{"formula": "Cd3 Y1", "sg": "#221", "xc": "PBE", "cell volume per atom [Å^3/atom]": 24, "lab value": "Cd3 Y1 (Fm-3m): volume = 25.45 Å³/atom (diffraction)"}
{"formula": "In7 Pt2 Y1", "sg": "#139", "xc": "r²SCAN", "cell volume per atom [Å^3/atom]": 23}
{"formula": "Cd2 P2 Se6", "sg": "#148", "xc": "HSE06+D3", "theoretical smallest valence-to-conduction band separation at the same k-point [eV]": 2.54, "mass density [g/cm3]": 5.39, "formation energy with respect to competing phases [meV/atom]": -93, "lab value": "density = 5.03 g/cm³ (rhombohedral, experimental)"}
{"formula": "Lu1 P2 Pt2 Sr1", "sg": "#164", "xc": "r²SCAN", "solar-weighted absorptance of a planar surface [%]": 48, "−ε1/ε2 at 532 nm": 0.09, "power reflection coefficient at 532 nm [%]": 42, "light transmittance τv of a layer of thickness 10 nm under daylight illumination [%]": 49, "polarised reflectance contrast ΔR at 532 nm [points]": 28, "ratio of the second-largest to the largest principal plasma energy": 1}